Simulation summary

According to DFT-PBE, CaCN2 (R-3m) (+1.5% shear strain between [0001] and [1-100]) (remark: without LO-TO splitting) has a highest zone-center phonon frequency of 2050 cm-1. In experiments on unstrained CaCN2 (R-3m), the highest zone-centre phonon is 2031 cm⁻¹ (powder, IR absorption).